Simulation summary

We ran DFT (PBEsol) on trigonal AsIn3P2 (space group P3m1) and found that its mean atomic volume is 26 Å³/atom.

When TaC (space group R3m) is calculated with PET-OMat-S (machine-learned potential), the mean atomic volume is 14 Å³/atom. In experiments on TaC (Fm-3m), the volume is 11.04 Å³/atom (diffraction).

When tetragonal HfN2OTi2 (space group I4mm) is calculated with PET-OMat-S (machine-learned potential), the mean atomic volume is 11 Å³/atom.

When tetragonal ordered GaP0.5As0.5 (space group P-4m2) is calculated with GFN1-xTB (tight binding), the mean atomic volume is 23 Å³/atom.

We ran DFT (PBE) on zinc-blende CHf and found that its mean atomic volume is 16 Å³/atom.

We ran PBE+D3(BJ) on tetragonal O2Si (space group P41212) (at 4 GPa) and found that its mean atomic volume is 12 Å³/atom. In the lab, O2Si (P41212) at ambient pressure shows a volume of 14.11 Å³/atom (10 K, diffraction).

When tetragonal ordered BaZr0.5Ti0.5O3 (space group P4/mmm) is calculated with DFT (r2SCAN), the mean atomic volume is 14 Å³/atom.

When trigonal SeTeZr (space group P3m1) (at 2 GPa) is calculated with PBE+rVV10L, the mean atomic volume is 26 Å³/atom.

We ran SevenNet-0 (machine-learned potential) on NbSiO4 (space group Cmmm) (at 6 GPa) and found that its mean atomic volume is 10 Å³/atom.

When monoclinic AuGaSe2 (space group C2/m) is calculated with DFT (PBE), the mean atomic volume is 21 Å³/atom.

When monoclinic HfMo2N6W3 (space group C2/m) (at 6 GPa) is calculated with DFT (PBE), the mean atomic volume is 10 Å³/atom.

When CuPt-ordered InAs0.5Sb0.5 (+1.6% biaxial strain in the (11-20) plane) is calculated with PET-OMat-S (machine-learned potential), the mean atomic volume is 34 Å³/atom.